Computed values

HSE06 predicts that BaAu₂SiSe₄ (#23) has an atomic volume of 28.2 Å³ per atom.

r2SCAN gives InTi3N2 (P63/mmc) an atomic volume of 12.7 Å³ per atom.

r²SCAN+rVV10 predicts that CdAsP (#33) has an atomic volume of 24.9 Å³ per atom.

r²SCAN+rVV10 gives K₈As₂Te (#71) an atomic volume of 35.2 Å³ per atom.

r2SCAN gives SrO2 (P21/m) (no spin) an atomic volume of 14.4 Å³ per atom. In experiments on SrO2 (I4/mmm), the volume is 13.76 Å³/atom (diffraction).

r²SCANh gives Zn₂GaO₂N (#36) an atomic volume of 11.6 Å³ per atom.

HSE06 predicts that MgCdSe₂ (#115) has an atomic volume of 27.6 Å³ per atom.

r2SCAN gives Fe3Pd13 (Amm2) an atomic volume of 14.6 Å³ per atom.

r2SCAN predicts that VMo₃ (#225) has an atomic volume of 15.0 Å³ per atom.

r2SCAN gives CaCo₂Si₃ (#139) an atomic volume of 15.0 Å³ per atom.

r2SCAN gives Dy₂CO (#166) an atomic volume of 15.2 Å³ per atom.

r2SCAN gives PbZrO4 (P2/c) an atomic volume of 13.2 Å³ per atom.

r²SCAN+D4 predicts that Zn(OH)2 (P212121) has an atomic volume of 10.3 Å³ per atom. When it is measured, the volume is 10.65 Å³/atom (5 K, diffraction).

r²SCAN+rVV10 gives La₃InSe₆ (#36) an atomic volume of 30.1 Å³ per atom.

r2SCAN gives Sr2CdAs2 (Cmc21) an atomic volume of 29.0 Å³ per atom. As measured, it has a volume of 28.52 Å³/atom (150 K, diffraction).

r2SCAN predicts that ScHfRu₂ (#225) has an atomic volume of 16.5 Å³ per atom.

r²SCANh gives PbTi₂O₆ (#60) an atomic volume of 11.1 Å³ per atom.

r2SCAN gives Hf₁₁Ga₁₀ (#139) an atomic volume of 18.5 Å³ per atom. As measured, it has a volume of 18.54 Å³/atom (diffraction).

r²SCAN+rVV10 predicts that tetradymite-type Sb₂Te₂Se has an atomic volume of 31.2 Å³ per atom. Measurements on it find a volume of 30.32 Å³/atom (302 K, diffraction).

r2SCAN gives AgZn₇ (#225) an atomic volume of 14.6 Å³ per atom.

r²SCAN+rVV10 gives TaTe₅ (#63) an atomic volume of 31.6 Å³ per atom.

HSE06+D3 predicts that InGeTe₃ (#162) has an atomic volume of 29.7 Å³ per atom.

r2SCAN predicts that VFe₂AlB₄ (#47) has an atomic volume of 8.6 Å³ per atom.

r2SCAN predicts that chalcopyrite CuBS₂ has an atomic volume of 14.1 Å³ per atom.

r2SCAN predicts that Tc3Co4Ge (I4/mmm) has an atomic volume of 12.5 Å³ per atom.

r2SCAN predicts that Ti₂VW (#225) has an atomic volume of 15.9 Å³ per atom.

r2SCAN gives Cu2InBS4 (I-42m) an atomic volume of 17.3 Å³ per atom.

r²SCAN+U gives scheelite-type sodium cerium molybdate (#82) an atomic volume of 13.6 Å³ per atom.

vdW-DF-cx gives Ta2Te3 (C2/m) an atomic volume of 25.6 Å³ per atom. In the lab, Ta2Te3 (C2/m) shows a volume of 25.83 Å³/atom (diffraction).

r2SCAN gives Ti₄CN (#14) an atomic volume of 12.7 Å³ per atom.

r²SCAN+rVV10 gives Hf₂NiAs (#11) an atomic volume of 16.9 Å³ per atom.

r2SCAN gives Rh3ZnAl2 (P4/mmm) an atomic volume of 13.2 Å³ per atom.